DFT results

Compound; Space group; System; Functional; Result; measured
trigonal Mg3 Sb2; P-3m1; -; GGA-PBEsol; "lattice parameter a 4.554 angstrom; lattice parameter c 7.189 angstrom; crystallographic density D_x 4.069 g/cm³; average distance from each atom to its closest neighbor 2.876 angstrom; shortest Mg–neighbor distance in the first coordination shell 2.824 angstrom; maximum distance from Mg to its first-shell neighbors 3.247 angstrom"; a = 4.57, c = 7.23 Å (La2O3 type (D5_2)), density 4.09 g/cm³
trigonal Al1 In1 P2; P3m1; +1.6% biaxial strain parallel to (0001); GGA-PBEsol; "lattice parameter a 4.063 angstrom; lattice parameter c 6.533 angstrom; crystallographic density D_x 3.622 g/cm³; average distance from each atom to its closest neighbor 2.426 angstrom; shortest In–neighbor distance in the first coordination shell 2.519 angstrom; maximum distance from In to its first-shell neighbors 2.555 angstrom"; -
epsilon-Ti₂N; -; -; r²SCAN; "lattice parameter a 4.943 angstrom; lattice parameter c 3.028 angstrom; crystallographic density D_x 4.926 g/cm³; average distance from each atom to its closest neighbor 2.075 angstrom"; a = 4.946, c = 3.03 Å (β, TiO2 type), density 4.913 g/cm³ (X-ray density)
delafossite CuAlO2; R-3m; -; GGA-PBEsol; "lattice parameter a 2.849 angstrom; lattice parameter c 16.93 angstrom; crystallographic density D_x 5.130 g/cm³; average distance from each atom to its closest neighbor 1.868 angstrom"; a = 2.86 Å (delafossite), density 5.06 g/cm³ (delafossite)
ilmenite-type MgSiO₃; -; -; GGA-PBEsol; "lattice parameter a 4.748 angstrom; lattice parameter c 13.58 angstrom; crystallographic density D_x 3.773 g/cm³; average distance from each atom to its closest neighbor 1.818 angstrom; shortest Mg–neighbor distance in the first coordination shell 1.996 angstrom; maximum distance from Mg to its first-shell neighbors 2.174 angstrom"; a = 4.728, c = 13.559 Å (ilmenite type), density 3.8 g/cm³ (akimotoite)
Li2CuSb; F-43m; -; GGA-PBEsol; "lattice parameter a 6.254 angstrom; crystallographic density D_x 5.410 g/cm³; average distance from each atom to its closest neighbor 2.708 angstrom; shortest Cu–neighbor distance in the first coordination shell 2.708 angstrom; maximum distance from Cu to its first-shell neighbors 2.708 angstrom"; -
Ti₂InC MAX phase; -; -; GGA-PBEsol; "lattice parameter a 3.108 angstrom; lattice parameter c 14.03 angstrom; crystallographic density D_x 6.298 g/cm³; average distance from each atom to its closest neighbor 2.330 angstrom; shortest Ti–neighbor distance in the first coordination shell 2.106 angstrom; maximum distance from Ti to its first-shell neighbors 2.106 angstrom"; a = 3.13, c = 14.06 Å (MAX phase), density 6.2 g/cm³ (theoretical density from lattice parameters)
cassiterite (SnO₂); -; under 6 GPa; GGA-PBEsol; "lattice parameter a 4.715 angstrom; lattice parameter c 3.200 angstrom; crystallographic density D_x 7.036 g/cm³; average distance from each atom to its closest neighbor 2.039 angstrom; shortest O–neighbor distance in the first coordination shell 2.039 angstrom; maximum distance from O to its first-shell neighbors 2.058 angstrom"; "SnO2 (P42/mnm) at ambient pressure: a = 4.736, c = 3.187 Å (diffraction); SnO2 (cassiterite, P42/mnm) at ambient pressure: density 6.95 g/cm³ (single crystal)"
tetragonal Cl1 La1 O1; P4/nmm; under 1.5 GPa; GGA-PBEsol; "lattice parameter a 4.051 angstrom; lattice parameter c 6.784 angstrom; crystallographic density D_x 5.679 g/cm³; average distance from each atom to its closest neighbor 2.594 angstrom; shortest Cl–neighbor distance in the first coordination shell 3.065 angstrom; maximum distance from Cl to its first-shell neighbors 3.363 angstrom"; "Cl1 La1 O1 (P4/nmm) at ambient pressure: density 5.41 g/cm³; Cl1 La1 O1 (PbFCl type, P4/nmm) at ambient pressure: a = 4.119, c = 6.883 Å"
CsCl-type MgAu; -; -; GGA-PBEsol; "lattice parameter a 3.259 angstrom; crystallographic density D_x 10.62 g/cm³; average distance from each atom to its closest neighbor 2.822 angstrom; shortest Mg–neighbor distance in the first coordination shell 2.822 angstrom; maximum distance from Mg to its first-shell neighbors 2.822 angstrom"; a = 3.27 Å (cP2)
hexagonal La1 O3 Sc1; P-6m2; under 6 GPa; GGA-PBEsol; "lattice parameter a 5.828 angstrom; lattice parameter c 2.964 angstrom; crystallographic density D_x 4.416 g/cm³; average distance from each atom to its closest neighbor 2.175 angstrom; shortest La–neighbor distance in the first coordination shell 2.360 angstrom; maximum distance from La to its first-shell neighbors 2.360 angstrom"; La1 O3 Sc1 (perovskite, Pnma) at ambient pressure: density 5.786 g/cm³ (from unit-cell volume)
MgZn2O3; P3m1; -; GGA-PBEsol; "lattice parameter a 3.227 angstrom; lattice parameter c 7.857 angstrom; crystallographic density D_x 4.760 g/cm³; average distance from each atom to its closest neighbor 1.968 angstrom; shortest Mg–neighbor distance in the first coordination shell 1.962 angstrom; maximum distance from Mg to its first-shell neighbors 1.976 angstrom"; -
MgZnSe2; R-3m; -1% biaxial strain in the (0001) plane; GGA-PBEsol; "lattice parameter a 3.755 angstrom; lattice parameter c 18.71 angstrom; crystallographic density D_x 5.398 g/cm³; average distance from each atom to its closest neighbor 2.652 angstrom; shortest Mg–neighbor distance in the first coordination shell 2.710 angstrom; maximum distance from Mg to its first-shell neighbors 2.710 angstrom"; -
K2PdBr4; P4/mmm; +2% uniaxial strain along [001]; r²SCAN; "lattice parameter a 7.417 angstrom; lattice parameter c 4.380 angstrom; crystallographic density D_x 3.475 g/cm³; average distance from each atom to its closest neighbor 2.733 angstrom; shortest Br–neighbor distance in the first coordination shell 2.459 angstrom; maximum distance from Br to its first-shell neighbors 2.459 angstrom"; unstrained K2PdBr4 (P4/mmm): a = 7.409, c = 4.309 Å (diffraction), density 3.559 g/cm³
Ruddlesden-Popper Ba2SnO4; I4/mmm; at 1.5 GPa; GGA-PBEsol; "lattice parameter a 4.134 angstrom; lattice parameter c 13.11 angstrom; crystallographic density D_x 6.779 g/cm³; average distance from each atom to its closest neighbor 2.211 angstrom; shortest Sn–neighbor distance in the first coordination shell 2.067 angstrom; maximum distance from Sn to its first-shell neighbors 2.069 angstrom"; "Ba2SnO4 (I4/mmm): density 6.4 g/cm³ (nanostructure, experimental, nanocrystalline powder, hydrostatic in toluene); Ba2SnO4 (K2MgF4 type, I4/mmm) at ambient pressure: a = 4.14, c = 13.295 Å"
CdCl2; R-3m; -; PBE+D3(BJ); "lattice parameter a 3.858 angstrom; lattice parameter c 17.46 angstrom; crystallographic density D_x 4.057 g/cm³; average distance from each atom to its closest neighbor 2.655 angstrom; shortest Cd–neighbor distance in the first coordination shell 2.655 angstrom; maximum distance from Cd to its first-shell neighbors 2.655 angstrom"; a = 3.854, c = 17.46 Å (hexagonal), density 4.047 g/cm³ (hexagonal, 298 K)
rock-salt ScP; Fm-3m; -; GGA-PBEsol; "lattice parameter a 5.254 angstrom; crystallographic density D_x 3.478 g/cm³; average distance from each atom to its closest neighbor 2.627 angstrom; mean bond length at the Sc site for 6-fold coordination 2.627 angstrom"; a = 5.313 Å (NaCl type, powder), density 3.28 g/cm³ (X-ray)
w-BN; P63mc; at 5 GPa; GGA-PBEsol; "lattice parameter a 2.531 angstrom; lattice parameter c 4.188 angstrom; crystallographic density D_x 3.546 g/cm³; average distance from each atom to its closest neighbor 1.553 angstrom; shortest B–neighbor distance in the first coordination shell 1.553 angstrom; maximum distance from B to its first-shell neighbors 1.568 angstrom"; BN (wurtzite, P63mc) at ambient pressure: a = 2.55 Å (300 K), density 3.48 g/cm³ (300 K)
A15 Ti₃Ir; -; -; GGA-PBEsol; "lattice parameter a 4.954 angstrom; crystallographic density D_x 9.174 g/cm³; average distance from each atom to its closest neighbor 2.550 angstrom"; a = 5.008 Å (A15)
trigonal Ga1 N2 Sc1; P3m1; -; GGA-PBEsol; "lattice parameter a 3.358 angstrom; lattice parameter c 5.222 angstrom; crystallographic density D_x 4.645 g/cm³; average distance from each atom to its closest neighbor 1.984 angstrom; shortest Ga–neighbor distance in the first coordination shell 1.946 angstrom; maximum distance from Ga to its first-shell neighbors 2.013 angstrom"; -
hexagonal close-packed Li; -; -; GGA-PBEsol; "lattice parameter a 3.033 angstrom; lattice parameter c 5.079 angstrom; crystallographic density D_x 0.570 g/cm³; average distance from each atom to its closest neighbor 3.033 angstrom"; a = 3.111 Å (β (A3, hcp), below 78 K), density 0.544 g/cm³ (hcp, 78 K, X-ray diffraction)
zircon-type LuPO4; I41/amd; at 3 GPa; GGA-PBEsol; "lattice parameter a 6.744 angstrom; lattice parameter c 5.931 angstrom; crystallographic density D_x 6.646 g/cm³; average distance from each atom to its closest neighbor 1.658 angstrom; shortest O–neighbor distance in the first coordination shell 1.544 angstrom; maximum distance from O to its first-shell neighbors 1.544 angstrom"; "LuPO4 (I41/amd) at ambient pressure: density 6.53 g/cm³; LuPO4 (zircon, I41/amd) at ambient pressure: a = 6.798, c = 5.961 Å"
rhombohedral In1 Na1 Se2; R-3m; -1.2% biaxial strain parallel to (0001); GGA-PBEsol; "lattice parameter a 3.921 angstrom; lattice parameter c 21.04 angstrom; crystallographic density D_x 5.258 g/cm³; average distance from each atom to its closest neighbor 2.807 angstrom; shortest Na–neighbor distance in the first coordination shell 2.989 angstrom; maximum distance from Na to its first-shell neighbors 2.989 angstrom"; unstrained In1 Na1 Se2 (CsCl2I type, R-3m): a = 3.972, c = 20.89 Å
trigonal C1 Hf1 Mo1; P3m1; -; GGA-PBEsol; "lattice parameter a 3.105 angstrom; lattice parameter c 4.960 angstrom; crystallographic density D_x 11.49 g/cm³; average distance from each atom to its closest neighbor 2.167 angstrom"; -